According to LDA, Rb2SnZn2Te4 [C2/m] has a hole mass (harmonic mean over directions) of 0.509 m_e.

According to HSE, NiCu<sub>2</sub>SiO<sub>4</sub> [P2/m] (uniaxial strain ∥ [001]: -1.6%) has a lattice constant a of 5.111 Å, a lattice constant b of 2.821 Å, a lattice constant c of 5.813 Å, a density of 5.756 g/cm³, a mean distance to the nearest neighbour of 1.827 Å and a shortest distance from Cu to its first shell of neighbours of 1.841 Å.

At the GGA-PBEsol level, Mo<sub>2</sub>Ta<sub>5</sub> [R-3m] shows a bulk modulus of 226 GPa.

At the GGA-PBEsol level, B2 HfCo [Pm-3m] (in the unit cell of CoIn) shows a net magnetic moment of 0.19 μB/atom.

At the optB88-vdW level, CdMgS2 [Pmn21] (-1.2% uniaxial strain along [001]) shows a calculated smallest direct gap of 1.913 eV.

At the r²SCAN level, PtRh<sub>2</sub>LaB [P4/mmm] (in the unit cell of YRh<sub>2</sub>PtB) (remark: without LO-TO splitting) shows a highest zone-center phonon frequency of 592 cm-1.

At the GGA-PBEsol level, NiMn<sub>3</sub>Fe<sub>2</sub> [C2/m] (remark: not the ground state; doubtful) shows a density of states within about 0.2 eV of the Fermi level of 1.147 states/eV per atom, a spin polarisation near the Fermi level of 31.31 %, a shear modulus (Hill average) of 152.0 GPa, a Young's modulus (Hill average) of 374.9 GPa, a largest spin moment on one atom of 1.278 μB and a Poisson's ratio (Hill average) of 0.233.

According to TM, isokite (MgCaPO<sub>4</sub>F) has a volume of 11.3 Å³/atom.

According to evGW0@r2SCAN, SiO<sub>2</sub> [C2] (ε<sub>biax</sub> = -2.4% in the (010) plane, all other strains zero) has a calculated smallest direct gap of 9.311 eV. Measurements on unstrained SiO2 (P42/mnm) find an optical gap of 8.75 eV (single crystal, 290 K, optical absorption threshold).

According to rVV10, Pt<sub>2</sub>TiS<sub>2</sub>Se<sub>4</sub> [P3m1] ((0001) biaxial strain, ε = -1%) has a lowest optical phonon at the zone centre (negative if imaginary) of 26.04 cm⁻¹.

According to GGA-PBEsol, Ga3Al2BAs6 [P3m1] (-0.8% biaxial strain in the (0001) plane) has a lowest optical phonon at the zone centre (negative if imaginary) of 39.92 cm⁻¹.

At the r²SCAN level, M'-type TaLuO<sub>4</sub> ((100) biaxial strain, ε = -2.4%) shows a static dielectric constant of 16.9. Experiment gives unstrained TaLuO4 (M'-type fergusonite, P2/a, P2/c) a static permittivity of 16.2 (ceramic, 300 K, infrared reflectivity fit).

According to GGA-PBEsol, InTi<sub>3</sub> [Pm-3m] has a volume of 17.4 Å³/atom.

According to LAK, Hf2Ru3Sn [P-3m1] (remark: doubtful: it includes the strain energy of another functional's geometry) has a formation energy of -0.79 eV/atom.

According to HSE, wurtzite MgTe (at a pressure of 1 GPa) has a volume of 32.8 Å³/atom. In the lab, MgTe (P63mc) at ambient pressure shows a volume of 33.00 Å³/atom (diffraction).

At the PET-OMat-S (machine-learned potential) level, BaAuAs [P-6m2] shows a volume of 28.5 Å³/atom.